According to PET-MAD-S 1.6 (machine-learned potential), In2GaAs3 (Imm2) (on the lattice of In2GaSb3) has a bulk modulus B0 of 19 GPa. At the PET-MAD-S 1.6 (machine-learned potential) level, Zr2CN (Fd-3m) shows a formation energy per atom of -1.59 eV atom⁻¹. At the SCAN level, Ti4CoAl7 (#44) ((001) plane strained biaxially by -4.5%) shows an electronic DOS in a window of about ±0.4 eV centered on the Fermi energy of 0.518 states/eV per atom. At the EAM (force field) level, Ag2Cu3 (#166) shows a G_VRH of 30.98 GPa, a Young's modulus E in the Hill approximation of 85.15 GPa, a single-crystal elastic constant C11 of 157.5 GPa, a single-crystal elastic constant C12 of 85.65 GPa, a single-crystal elastic constant C13 of 83.72 GPa and a single-crystal elastic constant C33 of 198.9 GPa. At the PBE0 level, alpha-GeS shows a calculated band-gap energy of 2.40 eV. Experimentally, GeS (Pnma) has a band gap of 1.59 eV (single crystal, room-temperature absorption). According to HSE06@PBE, a nanosheet of ordered PtSe0.25S1.75 (isotropic in-plane strain of +1%) has a calculated Eg (direct) of 2.583 eV. At the GLLB-SC level, BaSrHf2O6 (#123) (remark: doubtful) shows a directionally averaged hole effective mass (harmonic mean) of 1.671 m_0. At the r²SCAN level, Pb3SnTi2O9 (#65) shows a V/N of 12.7 Å^3/atom.